Simulation summary

Br4GaHg [P-1] (at 4.5 GPa) was studied in PET-MAD-S 1.6+D3(BJ) (machine-learned potential) (remark: without LO-TO splitting), where its highest optical phonon frequency at Γ equals 304 cm^-1.
Ba2CaCl6 [P-62m] was studied in r2SCAN+D3(BJ) (remark: without LO-TO splitting), where its highest optical phonon frequency at Γ equals 242 cm^-1.
BaSbO3 [R-3] was studied in PBEsol (remark: without LO-TO splitting), where its highest optical phonon frequency at Γ equals 568 cm^-1. As measured, BaSbO3 (breathing-distorted cubic perovskite, Fm-3m) has a highest zone-centre phonon of 672 cm⁻¹ (powder, Raman scattering).
ordered AlP0.5As0.25Sb0.25 [P-42m] was studied in PBEsol (remark: without LO-TO splitting), where its highest optical phonon frequency at Γ equals 395 cm^-1.
Within r²SCAN, ordered Ga0.6In0.4P0.8Sb0.2 [Imm2] (lattice fixed to that of Ga3In2As4Sb) (remark: without LO-TO splitting) is found to have a highest optical phonon frequency at Γ of 321 cm^-1.
Within HSE06, AgAl3Y4 [I4/mmm] (remark: without LO-TO splitting) is found to have a highest optical phonon frequency at Γ of 269 cm^-1.
Al3Au2 [P-3m1] was studied in PBEsol (remark: without LO-TO splitting), where its highest optical phonon frequency at Γ equals 271 cm^-1.
Within PET-MAD-S 1.6 (machine-learned potential), In6N2P2SbAs [P1] (remark: without LO-TO splitting) is found to have a highest optical phonon frequency at Γ of 509 cm^-1.